First-principles data

| Crystal | Space group | Case | expt. | Functional | Remark | Result |
|---|---|---|---|---|---|---|
| CoMn4Mo6Pd | I4/mmm | on the lattice of V6Mn4CoPd | - | r²SCAN | doubtful | net magnetization 0.61 μB/atom |
| InO6Sc3 | P-3m1 | - | - | GGA-PBEsol | - | B0 170 GPa |
| Bi5Ga4In | I-4m2 | - | - | r²SCAN | - | ρ 7.168 g/cm3; average nearest-neighbor distance 2.774 angstrom; a-axis lattice constant 4.552 angstrom; unit-cell edge length c 32.17 angstrom; average Bi-site bond length (4 nearest neighbors) 2.788 angstrom |
| AlCl6K2Li | Fm-3m | - | - | rSCAN | - | cell volume per atom 23.0 Å3/atom |
| Ga2Sc2BN5 | Imm2 | on the lattice of Ga2Al2BN5 | - | HSE06+BSE | - | binding energy of the lowest zero-momentum exciton 0.284 eV; index of refraction at 589 nm (excitons included) 2.524 |
| alpha-cristobalite SiO2 | P41212 | - | volume = 14.11 Å³/atom (10 K, diffraction) | PBEsol+U | - | cell volume per atom 14.7 Å3/atom |
| Au3In | Pmm2 | - | - | MS-PBEl | - | ΔEf -0.12 eV atom⁻¹ |
| Ge2NiPtSi2 | R-3m | -1.2% uniaxial strain along [0001] | - | DFT-LDA | - | DOS within ~0.2 eV of EF 0.335 states/eV per atom |
| Ti3Ag4 | I4/mmm | - | - | GGA-PBEsol | - | frequency of the lowest Γ-point optical mode (negative values denote imaginary frequencies) 86.29 cm^-1 |
| MgS4TeZn4 | R3m | - | - | r²SCAN | - | a-axis lattice constant 3.956 angstrom; unit-cell edge length c 48.46 angstrom; ρ 4.108 g/cm3; average nearest-neighbor distance 2.375 angstrom |
| BiNb2O8Sb | I-4 | - | - | HSE | doubtful: it includes the strain energy of another functional's geometry | mixing enthalpy with respect to I41/a BiNbO4 and I41/a SbNbO4 2.127 meV/atom |
| P2Pd2Sr | P4/mmm | - | P2Pd2Sr (I4/mmm): volume = 17.48 Å³/atom (diffraction) | GGA-PBEsol | - | cell volume per atom 17.4 Å3/atom |